crystal, space group, system, method, remark, result, experiment
HfZrSnSe6, P312, -, HSE06+D3(BJ), -, computed smallest direct gap 0.570 eV, -
tetragonal CsAgH₃, "I4/mmm, no. 139", -, DFT (PBEsol), -, elastic Debye temperature 150.5 K, -
AuVS2, R-3m, -, HSE06 hybrid DFT, -, volume 17 Å³/atom, AuVS2 (P63/mmc): volume 16.49 Å³/atom (diffraction)
hexagonal Ni₂Ge, "P6₃/mmc, no. 194", under biaxial strain of +1% in the (0001) plane, r2SCAN meta-GGA, -, strain normal to the (0001) plane -0.654 %, -
orthorhombic In₃SbSe₂, "Fmmm, no. 69", -, revTPSS, -, density of states within about 0.4 eV of the Fermi level 0.333 states/eV per atom, -
tetragonal ordered Mg₀.₂Zn₀.₈O, "I-4m2, no. 119", -, DFT (PBEsol), doubtful, mean electronic relative permittivity 4.664; mean lattice thermal conductivity at 300 K 29.14 W/(m K); lattice thermal conductivity across the c axis at 300 K 32.62 W/(m K); mean lattice thermal conductivity at 300 K with a single isotope of each element 31.43 W/(m K); long-wavelength refractive index (mean over directions) 2.160, -
CaMo2O4, I41/amd, -, AM05, -, magnetic moment 0.0 μB/atom, -
ZnTiO3, Cmc21, +3% uniaxial strain along [010], r2SCAN meta-GGA, -, computed band gap 2.5 eV, unstrained ZnTiO3 (R-3): band gap 3.1 eV
rhombohedral Ba₃Sc₄O₉, "R-3, no. 148", -, MACE-MPA-0 (machine-learned potential), -, bulk modulus 120 GPa, -
rhombohedral LiScPb₂O₆, "R3, no. 146", -, MS0, -, computed smallest direct gap 1.418 eV, -
tetragonal CuMn₂InS₄, "I-42m, no. 121", -, r2SCAN meta-GGA, -, formation energy -0.9 eV/atom, -
Ta2NbGe2, P4/mbm, -, HSE06 hybrid DFT, -, density of states within about 0.2 eV of the Fermi level 0.423 states/eV per atom, -